## Si6GeSn5 (P3m1)
LDA results
remark: doubtful: it includes the strain energy of another functional's geometry
formation energy per atom: 0.16 eV per atom

## ordered WS0.5Se1.5, 2D slab
GFN1-xTB (tight binding) results
calculated direct gap E_g,dir: 2.080 eV

## NbLiO3 (C2/m)
LDA results
conduction-band effective mass: 1.29 m₀

## GeAs2S2Te2 (Cm), pressure: 2 GPa
PBEsol+D3 results
calculated energy gap: 0.00 eV

## Sc2SnSe4, 2D slab
PBEsol results
remark: doubtful
conduction band minimum below the vacuum level: 5.01 eV

## Ni5Pt4Fe2Mn (Pmm2), -3% [100] uniaxial strain
PBEsol results
net magnetization: 1.19 μ_B/atom

## cubic TiC, +2% [001] uniaxial strain
MEAM (force field) results
mean atomic volume: 10.9 Å^3/atom
experimental value: unstrained TiC (Fm-3m): volume = 10.13 Å³/atom (diffraction)

## YLuO3 (P3m1)
PBE results
hole eff. mass (directional harmonic avg.): 0.899 m₀

## CuPdCoFe (Pmmm), -1.5% (001) biaxial strain
PET-OMat-S (machine-learned potential) results
mean atomic volume: 12.4 Å^3/atom

## ZrSiC2 (P63mc)
PBE results
elastic Debye temperature θ_D: 461.7 K

## ordered Mg0.25Cd0.75Se (Amm2)
PBE results
wavenumber of the lowest-lying optical phonon at the Brillouin zone centre (negative if imaginary): 32.35 cm^-1

## Ru (Fm-3m)
PBEsol results
remark: doubtful
structural energy difference ΔE relative to the hcp phase: 126.6 meV per atom

## GeS, 2D slab, -1.2% equibiaxial in-plane strain
HSE06@PBE results
calculated energy gap: 1.66 eV

## ordered K0.5Rb0.5Au (Fm-3m)
LDA results
mean atomic volume: 27.9 Å^3/atom

## ErFe2SiC (Cmcm)
PBE results
mean atomic volume: 12.9 Å^3/atom

## orthorhombic PtSi (Pnma), -3.6% biaxial (001) strain at constant perpendicular cell length
PBE results
remark: doubtful: the k-mesh, or the interpolation on it, may be too coarse
DOS within ~0.2 eV of E_F: 0.218 states/eV per atom

## Fe6SiO8 (P63mc)
PBE+U results
formation energy per atom: -1.49 eV per atom

## ZnCd2S2Se (Imm2)
PBEsol results
cell length a: 4.069 Å
lattice parameter b: 12.16 Å
c-axis lattice parameter: 5.795 Å
ρ: 5.019 g/cc
mean distance to the closest neighbouring atom: 2.410 Å
shortest Zn–X distance (X in the first shell): 2.318 Å

## FeHfNO (R3m)
PBEsol results
net magnetization: 0.75 μ_B/atom

## Nb2W2Se7Te (Pm), -3% (001) biaxial strain
r2SCAN+D3(BJ) results
remark: doubtful: the cell's symmetry or starting geometry may have kept it from a lower structure
DOS within ~0.4 eV of E_F: 0.464 states/eV per atom

## ZnAl2O4 spinel (Fd-3m), +2.25% uniaxial strain along [111], other dimensions held
revPBE+D3(BJ) results
calculated energy gap: 3.98 eV

## PbSi5C5Sn (Cm)
SCAN results
calculated energy gap: 0.00 eV

## PdSn4 (Ccce), -1.5% uniaxial strain along [001]
PBEsol results
DOS within ~0.2 eV of E_F: 0.354 states/eV per atom
energy relative to the unstrained structure: 1.496 meV per atom
uniaxial stress (tension positive): -1.184 GPa

## WSSe (P3m1)
PBE+D3(BJ) results
mean atomic volume: 18.6 Å^3/atom